hexagonal Sc2In (space group #194), -2.4% (10-10) biaxial strain
functional: WC
V/N: 22 Å^3/atom

orthorhombic ordered Ge0.5Si0.5O2 (space group #65), -2.4% strain applied along the [001] axis
functional: rigid-ion Morse (force field)
V/N: 9 Å^3/atom

rhombohedral Ni3CuAl4 (space group #166), +2% (0001) biaxial strain
functional: GGA-PBEsol
V/N: 12 Å^3/atom

rhombohedral HgScF4 (space group #166)
functional: r²SCAN
V/N: 14 Å^3/atom

monoclinic HfO2
functional: PW91
V/N: 12 Å^3/atom
observed: volume = 11.53 Å³/atom (diffraction)

hexagonal Au3Sn (space group #187), 7.5 GPa
functional: PET-MAD-S 1.6 (machine-learned potential)
V/N: 18 Å^3/atom

WZ InP
functional: GGA-PBE
V/N: 26 Å^3/atom
observed: InP (F-43m): volume = 25.27 Å³/atom (diffraction)

TiP (space group P63/mmc)
functional: LDA
remark: doubtful
V/N: 15 Å^3/atom

K2NaSbCl6 (space group Fm-3m)
functional: r²SCAN
V/N: 30 Å^3/atom

cubic ScAg2Mg (space group #225), -1.2% (110) biaxial strain
functional: GGA-PBE
V/N: 19 Å^3/atom

monoclinic TiTaAg2 (space group #10)
functional: EAM (force field)
V/N: 18 Å^3/atom

TaTiSi (space group F-43m)
functional: GGA-PBEsol
V/N: 19 Å^3/atom